First-principles data

- trigonal AsGa₂N (P3m1): revTPSS near-Fermi-level density of states (DOS, window half-width ≈ 0.4 eV) 0.115 states/eV per atom
- orthorhombic Al₅Nb₃ (Pmmm), -1.5% biaxial strain in the (001) plane: DFT (PBEsol) near-Fermi-level density of states (DOS, window half-width ≈ 0.2 eV) 0.494 states/eV per atom, mean in-plane stress (negative in compression) -3.854 GPa
- In2VCS (P-6m2): DFT (PBEsol) density 5.810 g/cm^3, mean nearest-neighbour distance 2.415 Å, a-axis lattice constant 3.417 Å, lattice constant c 9.174 Å, mean bond length between the In site and its 4 nearest neighbours 2.715 Å
- Ir2Cu3Al3 (P-6m2): DFT-LDA ΔHf -0.33 eV atom⁻¹
- rhombohedral TaZr (R-3m): DFT (PBEsol) near-Fermi-level density of states (DOS, window half-width ≈ 0.2 eV) 1.388 states/eV per atom, average Fermi velocity 5.056 10⁵ m/s
- monoclinic InN₈Sc₆Y (C2/m): SCAN (remark: doubtful: it includes the strain energy of another functional's geometry) ΔHf -1.87 eV atom⁻¹
- GaTe, sheet, on the lattice of GaSe: DFT (PBEsol) ionisation energy 4.23 eV
- Mo3SnTe8, sheet: vdW-DF-C09 near-Fermi-level density of states (DOS, window half-width ≈ 0.2 eV) 0.459 states/eV per atom
- monoclinic BiCsP₂Se₆ (P2₁): PBE+D4 harmonic average of the effective mass of holes over crystal directions 1.628 mₑ
- monoclinic O₄SiSn (P2), -3% uniaxial strain along [010]: DFT (PBEsol) a-axis lattice constant 5.794 Å, b lattice parameter 5.091 Å, lattice constant c 8.423 Å, density 4.269 g/cm^3, mean nearest-neighbour distance 1.719 Å, shortest center-to-vertex distance in the Si coordination polyhedron 1.619 Å
- monoclinic Al₁₂As₉P₂Sb (Pm), -1.2% biaxial strain in the (010) plane: DFT (PBEsol) me* 0.31 mₑ
- monoclinic MgO₂Zn (Cm), Cm order with 44% unlike pairs: LAK (remark: doubtful: it includes the strain energy of another functional's geometry) total energy with respect to the Cm configuration with 56% unlike-atom pairs 1.279 meV atom⁻¹
- trigonal GeSi₅ (P3m1), -2% uniaxial strain along [0001]: DFT (PBE) mean transverse strain ε_trans 0.337 %
- 1T-HfS₂, +1.6% biaxial strain in the (0001) plane: HSE06@PBE theoretical Eg 1.86 eV; vs experiment: unstrained HfS2 (1T, CdI2-type, P-3m1): band gap = 1.99 eV (300 K, optical absorption)
- NiW (Pmm2), -0.5% biaxial strain in the (001) plane: DFT-LDA near-Fermi-level density of states (DOS, window half-width ≈ 0.2 eV) 0.903 states/eV per atom
- trigonal Se (P3₁21), -3% biaxial strain in the (0001) plane: r²SCAN+D3(BJ) (remark: doubtful: it relaxed to a cell whose proportions differ from the given one's by over 8%) atomic volume 25.4 A^3/atom; vs experiment: unstrained Se (P3221): volume = 27.10 Å³/atom (diffraction)
- CsKNO8Br (I-4m2): SevenNet-0 (machine-learned potential) atomic volume 18.0 A^3/atom
- InAlPSb (Pmm2), +3% shear strain between [010] and [100]: DFT (PBE) mean nearest-neighbour distance 2.547 Å, shortest center-to-vertex distance in the Sb coordination polyhedron 2.655 Å, longest Sb bond length in the first coordination shell 2.789 Å
- monoclinic IrNb₂Si₄Zr (Pm): DFT (PBE) (remark: doubtful: it includes the strain energy of another functional's geometry) ΔHf -0.53 eV atom⁻¹
- Ti2SiGe (C2/m), +3.6% shear strain between [001] and [010]: r2SCAN meta-GGA mean nearest-neighbour distance 2.593 Å, shortest center-to-vertex distance in the Si coordination polyhedron 2.593 Å, longest Si bond length in the first coordination shell 2.948 Å
- MoNbSe₂Te₂, isolated sheet, +3% biaxial strain in its plane: WC theoretical Eg 0.00 eV
- tetragonal CHfNNb (P4/mmm): SevenNet-l3i5 (machine-learned potential) K0 286 GPa
- orthorhombic Bi₃GaIn₂ (C222), -1.6% biaxial strain in the (100) plane: DFT (PBEsol) a-axis lattice constant 6.960 Å, b lattice parameter 20.25 Å, lattice constant c 4.695 Å, density 9.300 g/cm^3, mean nearest-neighbour distance 3.042 Å, shortest center-to-vertex distance in the In coordination polyhedron 3.050 Å
- rhombohedral PbTe₂Zn (R-3m): r2SCAN meta-GGA a-axis lattice constant 4.296 Å, lattice constant c 21.61 Å, density 7.611 g/cm^3, mean nearest-neighbour distance 2.994 Å